DFT results

r²SCAN+rVV10 predicts that Cs2LiScAs2 (P-4m2) has a magnetic moment of 0.00 μB/atom.
r²SCAN+rVV10 predicts that RhBi2 (P-1) has a formation energy of -0.21 eV/atom.
r²SCAN+rVV10 predicts that the (310) surface of NaLi3TiTeSe3 (Pnma) (remark: may be polar) has a surface energy of 0.41 J/m2.
r2SCAN meta-GGA gives AgTeO3 (R-3) a magnetic moment of 0.00 μB/atom.
r2SCAN meta-GGA predicts that Ba2YTcO6 (Fm-3m) has a volume of 14.7 Å³/atom.
r2SCAN meta-GGA predicts that the (110) surface of Ca7Ag24BeF48 (Cm) (remark: perhaps lowered by a distortion) has a surface energy of 0.35 J/m2.
DFT (PBEsol) gives TbCu2Al (Fm-3m) (remark: 4f levels left out) a calculated band gap of 0.00 eV.
r2SCAN meta-GGA predicts that the (11-23) surface of Zr2WOs3 (R-3m) has a surface energy of 2.73 J/m2.
r2SCAN meta-GGA gives RbHf5N6 (P-3m1) a density of 11.32 g/cm³, an energy above competing phases of 29 meV/atom, a cohesive energy of 6.82 eV/atom and a states at Fermi level of 0.17 per eV per atom.
HSE06 hybrid DFT gives CsKSi2 (C2/c) a calculated band gap of 1.80 eV.
HSE06 hybrid DFT predicts that NaCuTiO3 (C2/m) has a calculated band gap of 3.07 eV.
r2SCAN meta-GGA predicts that the (1-10) face of Magnéli phase V8O15 has a work function of 5.63 eV.
r²SCAN+rVV10 gives Cu2CdSiSe4 (P-42m) a shear modulus of 24 GPa and a Young's modulus of 63 GPa.
the study of doping limits (r²SCAN, against HSE06's band edges) gives ZnAl2S4 (Fd-3m) a p-type doping limit above the valence-band top of 1.08 eV and a n-type doping limit below the conduction-band bottom of 0.35 eV.
r2SCAN meta-GGA gives the (011) surface of TiSbTe (Immm) a work function of 4.89 eV.
r2SCAN meta-GGA gives AgCd2BS4 (I-42m) a magnetic moment of 0.00 μB/atom.
r²SCAN+rVV10 gives RbSr6N12 (I4/mmm) a density of 3.97 g/cm³, an energy above competing phases of 42 meV/atom, a cohesive energy of 4.34 eV/atom and a states at Fermi level of 0.22 per eV per atom.
r²SCAN+rVV10 gives Zn11SnTe8Se4 (P1) a density of 5.61 g/cm³, an energy above competing phases of 70 meV/atom and a cohesive energy of 2.74 eV/atom.
r2SCAN meta-GGA predicts that the (103) face of Fe2CoPt (P4/mmm) has a surface energy of 2.25 J/m2.
HSE06 hybrid DFT gives Ca3LaAsSe3 (I-43m) a calculated least direct gap of 1.79 eV and a calculated band gap with spin-orbit coupling of 1.68 eV.
HSEsol predicts that BeB4ON4 (R3m) has a volume of 5.9 Å³/atom.
the study of doping limits (r²SCAN+rVV10, against HSE06's band edges) gives Y2ZnSe4 spinel a n-type doping limit below the conduction-band bottom of -1.00 eV, a p-type doping limit above the valence-band top of 0.26 eV and a lower doping limit of -1.00 eV.
r2SCAN meta-GGA predicts that BaAu2SnS4 (C2221) has a formation energy of -0.90 eV/atom.
DFT-LDA gives the (010) face of ScGe2 (Cmcm) a work function of 4.93 eV.
r2SCAN meta-GGA predicts that Sr5Ru3H16 (R3m) has a volume of 12.1 Å³/atom.
r²SCAN, Reuss's bound at 300 K predicts that MgNbIrZn (F-43m) has a Reuss bulk modulus at 300 K by r2SCAN of 165.6 GPa.
r²SCAN+rVV10 predicts that Sc2BiO (P4/nmm) has a formation energy of -2.05 eV/atom.
Experimentally, GaS (P63/mmc) has a band gap of 2.59 eV (beta polytype, hexagonal, 77 K). an optimally tuned hybrid with spin-orbit coupling gives 2H-GaS a calculated band gap of 3.02 eV.
r²SCAN+rVV10 predicts that the (100) face of Hg2ScIn3Sn2S12 (Imm2) has a surface energy of 0.57 J/m2.
r²SCAN+rVV10 predicts that Mn4Se3Br2 (P-3m1) has a calculated band gap of 1.77 eV.
DFT (PBEsol) gives Zr2Pt7Au (Amm2) a bulk modulus of 242 GPa.
G0W0 from r²SCAN, with spin-orbit coupling where it matters, averaged at 300 K, over all directions gives Y3O3(OH)Se (R-3m) (start: r²SCAN, carriers: holes) a mean hole mass by G0W0 of 0.66 mₑ.